First-principles data

Cs2SnSb2 (Ibam) | rev-vdW-DF2 | theoretical band-gap energy 0.51 eV
CdHg4Zn3Te8 (R3m) | r²SCAN+D3(BJ) | theoretical band-gap energy 0.23 eV
CaMoO4 (Cmcm) | DD-PBE0 | theoretical band-gap energy 6.28 eV [experiment: CaMoO4 (tetragonal scheelite, I41/a): band gap 4.5 eV (single crystal, optical absorption)]
Hg8S3SeTe4 (P3m1), fixed Cd8S3SeTe4 cell | HSE06 hybrid DFT | theoretical band-gap energy 0.00 eV
NaLi3Be2S4 (Cm), at 4 GPa | HSE06 hybrid DFT | theoretical band-gap energy 5.13 eV
Na2PbHgCl6 (R3), +1.5% [1-100] uniaxial strain, lateral dimensions fixed | DFT-LDA | theoretical band-gap energy 2.63 eV
Ag2Sc2S3Se (C2) | mBEEF | theoretical band-gap energy 2.09 eV
BTe (R-3m) | HSE06+D3(BJ) | theoretical band-gap energy 2.11 eV
Au3Ag (Pmm2) | HISS | theoretical band-gap energy 0.00 eV
Ba3Sr3As2PBr3 (Cm), (010) biaxial strain, ε = +3.6% | N12-SX | theoretical band-gap energy 2.03 eV
KYSeS (C2/m) | HISS | theoretical band-gap energy 3.47 eV
Ag4TeS7 (P1), (001) plane strained biaxially by +3.6%, remaining dimensions unchanged | r2SCAN meta-GGA | theoretical band-gap energy 1.71 eV
Ti2Rh6B (Fm-3m) | vdW-DF3-opt1 | theoretical band-gap energy 0.00 eV
HgPb3S4 (P-43m) | MS1 | theoretical band-gap energy 0.22 eV
TiRh7 (Fm-3m), (001) biaxial strain, ε = +1% | HSEsol | theoretical band-gap energy 0.00 eV
BaIrSiO6 (P312), +2% [11-20] uniaxial strain, lateral dimensions fixed | HSE03 (remark: doubtful) | theoretical band-gap energy 0.70 eV